Computed values

We ran HSE06 hybrid DFT on triclinic S11Ta2Tl4 [P-1, triclinic] and found that its lattice parameter a is 8.235 angstrom, its b lattice parameter is 9.200 angstrom, its length of lattice vector c is 13.377 angstrom, its angle between the b and c axes is 72.09 °, its crystallographic angle β is 88.92 ° and its lattice angle γ is 84.48 °.
When Na7Co2O6 [C2/c] is calculated with vdW-DF2 (remark: in its own antiferromagnetic order), the net magnetic moment μ is 0.00 μB per atom.
We ran r2SCAN meta-GGA on hexagonal close-packed Os and found that its length of lattice vector c is 4.317 angstrom. As measured, it has a = 2.734, c = 4.32 Å (299 K).
We ran BEEF-vdW on h-HoMnO3 and found that its modulus of elasticity in shear (isotropic) is 70.5 GPa, its E_iso is 182 GPa, its isotropic Poisson's ratio is 0.294, its elastic stiffness c11 is 205 GPa, its elastic stiffness c12 is 96.0 GPa and its elastic stiffness c13 is 115 GPa.
We ran RPBE on cubic Cl2Sr and found that its Γ-point TO mode frequency is 107 1/cm. As measured, it has a zone-centre TO phonon of 138 cm⁻¹ (single crystal, 300 K, from classical oscillator fit to measured reflectivity, far-infrared reflectivity).
We ran revPBE on GdAg2 [I4/mmm] and found that its average volume per atom is 23.1 Å³/atom. Measurements on it find a volume of 21.84 Å³/atom (diffraction).
When hexagonal Sn3Y5 [P63/mcm, hexagonal] is calculated with BLYP, the formation energy from the elements is -0.68 eV per atom. Measurements on Sn3Y5 (P63/mcm) find a formation enthalpy of -0.7545 eV/atom (calorimetry).
When rock-salt NTh [Fm-3m, cubic] is calculated with SCAN, the average volume per atom is 17.2 Å³/atom. Experimentally, NTh (Fm-3m) has a volume of 17.01 Å³/atom (diffraction).